MgSn₂ZnO₄ (Pmmm, #47) / PBE (remark: doubtful: it relaxed to a cell whose proportions differ from the given one's by over 8%) / V/N: 14.0 Å³ per atom
fluorite-type CoSi2 (Fm-3m) / SevenNet-l3i5 (machine-learned potential) / V/N: 12.9 Å³ per atom; vs expt.: volume 12.87 Å³/atom (diffraction)
CdPbSTe (R3m, #160) / r2SCAN (remark: doubtful) / c: 20.92 Å
body-centered cubic Nb / PBEsol / DOS within ~0.2 eV of E_F: 1.468 states/eV per atom / avg. Fermi velocity v_F: 5.767 10⁵ m/s / Hill-averaged shear modulus G_H: 30.59 GPa / E_Hill: 86.93 GPa / elastic constant C11: 264.6 GPa / elastic constant C12: 142.5 GPa; vs expt.: shear modulus 37.27 GPa (bcc), Young's modulus 104 GPa (bcc), C11 247 GPa (bcc), C12 134 GPa (single crystal, 298 K, adiabatic)
Mn₆RuPtC₂ (P4/mmm, #123) / PBEsol (remark: doubtful) / magnetization M: 0.77 μ_B/atom
Ge3C (P-4m2) / r2SCAN / DOS within ~0.2 eV of E_F: 0.068 states/eV per atom
ScInN₂ (Cm, #8), -2.4% [100] uniaxial strain / PBEsol / m_h* (harmonic average over directions): 0.870 m₀ / strain energy per atom: 5.862 meV per atom / uniaxial stress (tension positive): -6.602 GPa
BiNbTe4 (P-6m2) / PBE+D3(BJ) / V/N: 28.0 Å³ per atom
InGaAlN₃ (P3m1, #156) / PBEsol+D3(BJ) (remark: doubtful) / m_h* (harmonic average over directions): 0.382 m₀
AlInZr2N4 (Cmmm) / PBEsol / V/N: 11.5 Å³ per atom
KPd₂O₃ (R3̄m, #166), +0.5% (0001) biaxial strain / PBE / strain along the (0001) plane normal: -0.349 %
CdMg₂N₂ (P3̄m1, #164) / PBE / V/N: 13.0 Å³ per atom
Fe₅Pt₃Ni₂ (P2/m, #10) / LDA (remark: doubtful) / DOS within ~0.2 eV of E_F: 0.800 states/eV per atom / degree of spin polarisation around E_F: -20.54 %
niningerite (MgS) / PBE / V/N: 17.9 Å³ per atom; vs expt.: volume 17.61 Å³/atom (diffraction)
stannite Cu2HgSnSe4 (I-42m) / SevenNet-l3i5 (machine-learned potential) / V/N: 25.6 Å³ per atom; vs expt.: volume 24.25 Å³/atom (diffraction)
HfTiGe2 (R-3m) / PET-OMat-S (machine-learned potential) / bulk modulus: 106 GPa
MgSiN2 (R3m), on the lattice of MgGeN2 / LDA / bulk modulus: 107 GPa; vs expt.: unstrained MgSiN2 (Pna21): bulk modulus 184 GPa (powder)
Zr₂TiO₆ (P3̄m1, #164) / rigid-ion Morse (force field) / V/N: 10.7 Å³ per atom
Cd₂SSe (P3m1, #156), +1.5% [0001] uniaxial strain, lateral dimensions fixed / Stillinger-Weber (force field) / lowest zone-center optical phonon frequency (negative if imaginary): 83.84 1/cm
ScInAl2O6 (R3) / LDA / computed smallest direct gap: 3.432 eV
HfVO₄ (Pc, #7), -1% (001) biaxial strain / PBEsol / V/N: 10.3 Å³ per atom
Sr₂HfSnO₆ (I4/m, #87) / PBEsol / computed smallest direct gap: 3.804 eV
Hf₆C₅ (C2/m, #12), +2.4% (001) biaxial strain / WC / DOS within ~0.4 eV of E_F: 0.244 states/eV per atom
Ta₂O₅ (Cmmm, #65), relaxed from P2/m / r2SCAN / lowest zone-center optical phonon frequency (negative if imaginary): -35.17 1/cm / orientationally averaged electronic relative permittivity ε_r,∞: 4.885; vs expt.: Ta2O5 (phase not stated): electronic permittivity 4.84 (from refractive index squared)